With PET-MAD-S 1.6 (machine-learned potential), we obtain for YSc4N5 (I4/m) (-2% biaxial strain in the (110) plane) a volume of 11.6 Å³ per atom.
Calculations on Ni₃Al₄ (C2/m, no. 12) (-1% uniaxial strain along [010]) with GGA-PBEsol yield a volume of 14.0 Å³ per atom.
With PET-MAD-S 1.6 (machine-learned potential), we obtain for TiWC (P3m1) (at 5 GPa) a volume of 12.2 Å³ per atom.
With PET-OMat-S (machine-learned potential), we obtain for La₂Ru₃Pt₃B₄ (P6/mmm, no. 191) (-1% biaxial strain in the (10-10) plane) a volume of 14.0 Å³ per atom.
Calculations on HfTa2Nb2N5 (I4mm) (+0.75% biaxial strain in the (001) plane) with SevenNet-0 (machine-learned potential) yield a volume of 11.2 Å³ per atom.
With PET-OMAD-S (machine-learned potential), we obtain for Pb₂CGe (P4̄m2, no. 115) a volume of 24.5 Å³ per atom.
With rev-vdW-DF2, we obtain for PtPdTe₂S₂ (Pm, no. 6) (+0.8% biaxial strain in the (001) plane) a volume of 20.9 Å³ per atom.
With SevenNet-0 (machine-learned potential), we obtain for CoNi₃Al₄ (Im3̄m, no. 229) a volume of 11.9 Å³ per atom.
With PBE+D3(BJ), we obtain for NaInBr₄ (P3m1, no. 156) a volume of 27.6 Å³ per atom. In experiments on NaInBr4 (P212121), the volume is 32.80 Å³/atom (diffraction).
With EAM (force field), we obtain for Ta₂Mo₃Co₃ (Amm2, no. 38) (at 10 GPa) a volume of 13.9 Å³ per atom.
With MACE-MPA-0 (machine-learned potential), we obtain for Cs₆OCl₄ (R3̄c, no. 167) (+1% uniaxial strain along [0001]) a volume of 41.0 Å³ per atom. Experimentally, unstrained Cs6OCl4 (R-3c) has a volume of 38.18 Å³/atom (diffraction).
With PBE+D3(BJ), we obtain for In₂Ga₂SSe₃ (P3m1, no. 156) (-2% biaxial strain in the (0001) plane) a volume of 25.4 Å³ per atom.